Calculated properties

Compound & Space group & System & experiment & Theory & Remark & Result \\
\hline
Au2AsPO8 & No. 5 & - & - & PBE & doubtful & hole mass (harmonic mean over directions) 2.546 m_e \\
LuTaO4 & I-4m2 & - & - & PBEsol & - & hole mass (harmonic mean over directions) 2.548 m_e; shear modulus (Hill average) 35.88 GPa; Young's modulus (Hill average) 100.7 GPa; elastic constant C11 359.7 GPa; elastic constant C12 101.8 GPa \\
In2NAs & Pmn21 & on the lattice of In2NSb & - & rSCAN & - & density of states within about 0.2 eV of the Fermi level 0.269 states/eV per atom \\
ScInN2 & No. 166 & -2.4% biaxial strain in the (0001) plane & - & PET-OMat-S (machine-learned potential) & - & lowest optical phonon at the zone centre (negative if imaginary) 137.1 cm⁻¹ \\
Co3IrSi4 & R3 & - & - & SevenNet-l3i5 (machine-learned potential) & - & volume 11.6 Å³/atom \\
TiOF2 & P4/mmm & at 3 GPa & - & MACE-MPA-0 (machine-learned potential) & - & volume 14.2 Å³/atom \\
LiPbTiH6 & I-4m2 & - & - & vdW-DF-cx & - & largest spin moment on one atom 0.417 μB \\
Ge4SeTe3 & No. 12 & - & - & PBEsol & doubtful: the gap is so narrow that the bands may be inverted & hole mass (harmonic mean over directions) 0.058 m_e \\
full-Heusler MnCo2Si & - & on the lattice of MnCo2Ge & unstrained MnCo2Si (Heusler, Fm-3m): ordered moment 3.57 μB (for Mn) & WC & - & density of states within about 0.2 eV of the Fermi level 0.320 states/eV per atom; mean Fermi velocity 4.938 10⁵ m/s; spin polarisation near the Fermi level 99.66 %; largest spin moment on one atom 2.925 μB \\
SnSrTi2O6 & Amm2 & - & - & r²SCAN & - & electron effective mass 0.90 m_e \\
rock-salt MgS & Fm-3m & +2.25% biaxial strain in the (111) plane & - & PET-OMat-S (machine-learned potential) & - & energy relative to the unstrained cell 8.719 meV/atom; mean in-plane stress, positive in tension 3.394 GPa \\
RbNaH2O2 & No. 6 & -2% uniaxial strain along [001] & - & PBEsol & - & energy relative to the unstrained cell 0.829 meV/atom; uniaxial stress, positive in tension -0.645 GPa \\
SnZrF6 & - & ultrathin sheet, +0.5% biaxial strain in its plane & - & PBE & - & mean distance to the nearest neighbour 2.082 Å; height between the outermost atoms 4.408 Å; shortest distance from Zr to its first shell of neighbours 2.052 Å; longest distance from Zr to its first shell of neighbours 2.252 Å \\
Mg3HgSTe3 & No. 25 & +0.5% uniaxial strain along [100] & - & PBE & - & electron effective mass 0.16 m_e \\
K3InF6 & No. 225 & - & - & r²SCAN & - & density 3.090 g/cm³; mean distance to the nearest neighbour 2.337 Å; lattice constant a 9.061 Å; mean distance from the K site to its first shell of neighbours 3.060 Å \\
NaAuBr3 & No. 12 & - & - & PW91 & - & volume 32.0 Å³/atom \\
TiSi2O6 & No. 21 & +0.75% biaxial strain in the (001) plane & - & PBEsol & - & volume 15.8 Å³/atom \\
MoTiTe4 & No. 164 & - & - & LDA (VWN) & - & density of states within about 0.2 eV of the Fermi level 0.498 states/eV per atom \\
Zr2SeTe3 & P3m1 & - & - & optB88-vdW & - & calculated band gap 0.00 eV \\
Mg3Zn5O8 & Cm & - & - & PBEsol & - & volume 11.9 Å³/atom \\
Au2Pb & Fd-3m & +2% biaxial strain in the (001) plane & - & PBEsol & - & mean in-plane stress, positive in tension 1.569 GPa \\
WMo3S3Te5 & Pm & at 1 GPa & - & rev-vdW-DF2 & - & volume 22.4 Å³/atom \\
Cu & No. 225 & - & volume 11.83 Å³/atom (diffraction) & LDA & - & volume 11.1 Å³/atom \\
ThAl2 & No. 191 & +1.2% uniaxial strain along [0001] & - & r2SCAN+rVV10 & - & density of states within about 0.2 eV of the Fermi level 0.193 states/eV per atom; mean Fermi velocity 4.551 10⁵ m/s \\